First-principles data

DFT (PBEsol) gives TaW7 (P2/m) a formation enthalpy of -0.05 eV per atom.
Experiment gives MnPtGa (P63/mmc) a = 4.328, c = 5.576 Å (diffraction). DFT (PBE) predicts that Ni2In-type MnPtGa (↑↓↑↓ spin stacking of (0001) planes) has a lattice constant a of 4.357 Å, a c-axis lattice parameter of 5.518 Å, a mass per unit volume of 11.70 g/cm3 and a ⟨d_NN⟩ of 2.597 Å.
AM05 gives trigonal ScGaAl₂N₄ (P3m1, No. 156) (P3m1 chemical order, 20% hetero-pairs) an average volume per atom of 11.6 Å^3/atom.
Measurements on GaAs (F-43m) find a formation enthalpy of -74 kJ/mol (zincblende). r2SCAN meta-GGA gives GaAs a formation enthalpy of -0.46 eV per atom.
DFT (PBE) gives Hf3Mo3C2N4 (P-3m1) (at 20 GPa) a density of states N(E) averaged over approximately E_F ± 0.4 eV of 0.418 states/eV per atom.
r2SCAN meta-GGA gives tetragonal SnCdO₂ (P4mm, No. 99) a calculated electronic band gap of 0.97 eV.
DFT (PBEsol) gives tetragonal BeMg₃O₄ (I4̄2m, No. 121) a mass per unit volume of 2.892 g/cm3, a ⟨d_NN⟩ of 1.798 Å, a lattice constant a of 4.413 Å, a c-axis lattice parameter of 8.605 Å and a mean bond length between the Mg site and its 4 nearest neighbours of 1.971 Å.
r2SCAN+D4 predicts that B2NP (Amm2) (at 1 GPa) has a calculated electronic band gap of 1.07 eV.
DFT (PBE) predicts that V2MoP12 (C2/c) has a calculated band gap on the k-point mesh, which may exceed the true gap (0 if below 0.1 eV) of 0.00 eV.
DFT (PBE) predicts that monoclinic HfTiSi₂ (P2₁/m, No. 11) (+1% strain applied along the [010] axis) has a density of states N(E) averaged over approximately E_F ± 0.2 eV of 0.272 states/eV per atom, a strain energy per atom of 0.846 meV atom⁻¹ and an applied uniaxial stress (σ > 0 for tension) of 1.851 GPa.
DFT (PBEsol) predicts that cubic Ag₂CdPb (Fm3̄m, No. 225) (lattice fixed to that of Li₂CdPb) has a calculated electronic band gap of 0.00 eV.
DFT (PBE) predicts that rhombohedral TbNi₅Hg (R3̄m, No. 166) has a formation enthalpy of -0.24 eV per atom.